With DFT (PBE), we obtain for Sm2YCdZn4 (R-3m) (-2% uniaxial strain along [0001]) a magnetic moment of 1.50 μB per atom.

Calculations on Zn3InGaO6 (R3m) (-3% uniaxial strain along [0001]) with DFT (PBE) yield an electron effective mass of 0.18 electron masses. Measurements on unstrained Zn3InGaO6 (R-3m) find an electron mass of 0.2 m_e (Seebeck coefficient against carrier density).

With DFT (PBEsol), we obtain for Ir₂CoAl₃ (C2/m) (+2.4% [010] uniaxial strain, lateral dimensions fixed) a mean distance to the nearest neighbour of 2.513 Å, a shortest distance from Al to its first shell of neighbours of 2.483 Å and a longest distance from Al to its first shell of neighbours of 3.106 Å.

Calculations on 1T-HfSe2 (P-3m1) (+1% biaxial strain in the (0001) plane) with GW (G0W0 from PBE) yield a calculated band gap of 0.92 eV. Experiment gives unstrained HfSe2 (1T octahedral layered, P-3m1) a band gap of 1.13 eV.

With r2SCAN meta-GGA, we obtain for KTlI₂ (P-3m1) a calculated smallest direct gap of 3.423 eV.

With SevenNet-0+D3(BJ) (machine-learned potential), we obtain for Be2SnSiN4 (Ama2) a formation energy of -0.82 eV per atom.

Calculations on Fe₈Co₅Ni₃ (P2/m) with DFT (PBE) yield a shortest distance from Co to its first shell of neighbours of 2.446 Å and a longest distance from Co to its first shell of neighbours of 3.069 Å.

With PET-OMat-S+D3(BJ) (machine-learned potential), we obtain for InGaSeTe (R3m) a lowest optical phonon at the zone centre (negative if imaginary) of 39.07 cm⁻¹.